Computed values

Formula, Space group, Functional, Result, measured
cubic SrCl2, -, r²SCAN+rVV10, isotropic shear modulus 15.7 GPa; Young's modulus of a randomly oriented polycrystal 41.7 GPa; Poisson's ratio of a randomly oriented polycrystal 0.326; elastic constant C11 77.4 GPa; elastic constant C12 21.1 GPa; elastic constant C13 21.1 GPa, "shear modulus 14.34 GPa (fluorite, single crystal, 300 K, isotropic Hill average from single-crystal elastic constants, ultrasonic pulse), Poisson's ratio 0.313 (fluorite, single crystal, 300 K, isotropic Hill average from single-crystal elastic constants, ultrasonic pulse), C11 70.2 GPa (195 K, ultrasonic pulse echo), C12 16 GPa (fluorite, single crystal, 300 K, ultrasonic)"
cubic BaSnO3, Pm-3m, DFT-r2SCAN, isotropic shear modulus 103 GPa; Young's modulus of a randomly oriented polycrystal 253 GPa; Poisson's ratio of a randomly oriented polycrystal 0.234; elastic constant C11 292 GPa; elastic constant C12 91.5 GPa; elastic constant C13 91.5 GPa, "shear modulus 99.9 GPa (polycrystal, 95% dense, ultrasonic pulse-echo), Young's modulus 244 GPa (cubic, ceramic, 298 K, about 95% dense), Poisson's ratio 0.22 (cubic, ceramic, 298 K, about 95% dense, derived from measured E and G)"
CsCl-type FeAl, -, RPBE, isotropic shear modulus 93.8 GPa; Young's modulus of a randomly oriented polycrystal 228 GPa; Poisson's ratio of a randomly oriented polycrystal 0.214, Young's modulus 259 GPa (B2)
antifluorite Be2B, -, LAK, isotropic shear modulus 119 GPa; Young's modulus of a randomly oriented polycrystal 282 GPa; Poisson's ratio of a randomly oriented polycrystal 0.187; elastic constant C11 269 GPa; elastic constant C12 91.4 GPa; elastic constant C13 91.4 GPa, "shear modulus 130 GPa (ceramic, contains BeO and BeB2 impurities, some porosity)"
trigonal Mg3Bi2, -, RPBE, isotropic shear modulus 13.1 GPa; Young's modulus of a randomly oriented polycrystal 34.9 GPa; Poisson's ratio of a randomly oriented polycrystal 0.329; elastic constant C11 56.2 GPa; elastic constant C12 29.2 GPa; elastic constant C13 18.2 GPa, "shear modulus 13.4 GPa (resonant ultrasound spectroscopy), Young's modulus 36 GPa (by resonant ultrasound spectroscopy)"
orthorhombic Ni2Si, -, DFT-HSE06, isotropic shear modulus 67.1 GPa; Young's modulus of a randomly oriented polycrystal 181 GPa; Poisson's ratio of a randomly oriented polycrystal 0.348; elastic constant C11 187 GPa; elastic constant C12 182 GPa; elastic constant C13 160 GPa, Young's modulus 160.88 GPa
hcp Ho, P63/mmc, OFR2, isotropic shear modulus 30.2 GPa; Young's modulus of a randomly oriented polycrystal 74.0 GPa; Poisson's ratio of a randomly oriented polycrystal 0.226; elastic constant C11 85.8 GPa; elastic constant C12 25.9 GPa; elastic constant C13 22.9 GPa, "shear modulus 26.3 GPa (CRC handbook value), Young's modulus 64.8 GPa (hcp, 298 K), Poisson's ratio 0.237 (hcp), C11 76.5 GPa (single crystal), C12 25.6 GPa (295 K, measured values compiled by Hearmon), C13 20.6 GPa (hcp, single crystal, 300 K)"
hP12-WB2, P63/mmc, DFT-PBE, isotropic shear modulus 223 GPa; Young's modulus of a randomly oriented polycrystal 544 GPa; Poisson's ratio of a randomly oriented polycrystal 0.219; elastic constant C11 592 GPa; elastic constant C12 148 GPa; elastic constant C13 190 GPa, -
BaB6, Pm-3m, vdW-DF2, isotropic shear modulus 125 GPa; Young's modulus of a randomly oriented polycrystal 289 GPa; Poisson's ratio of a randomly oriented polycrystal 0.153; elastic constant C11 354 GPa; elastic constant C12 31.3 GPa; elastic constant C13 31.3 GPa, Young's modulus 385 GPa (298 K)
β-FeB, -, vdW-DF3-opt2, isotropic shear modulus 139 GPa; Young's modulus of a randomly oriented polycrystal 362 GPa; Poisson's ratio of a randomly oriented polycrystal 0.299; elastic constant C11 384 GPa; elastic constant C12 262 GPa; elastic constant C13 198 GPa, "Young's modulus 350 GPa, Poisson's ratio 0.15"
spinel FeV2O4, -, BEEF-vdW, isotropic shear modulus 35.0 GPa; Young's modulus of a randomly oriented polycrystal 98.3 GPa; Poisson's ratio of a randomly oriented polycrystal 0.406; elastic constant C11 204 GPa; elastic constant C12 159 GPa; elastic constant C13 159 GPa, -
braunite Mn7SiO12, -, B3LYP, isotropic shear modulus 72.9 GPa; Young's modulus of a randomly oriented polycrystal 193 GPa; Poisson's ratio of a randomly oriented polycrystal 0.322; elastic constant C11 274 GPa; elastic constant C12 123 GPa; elastic constant C13 129 GPa, -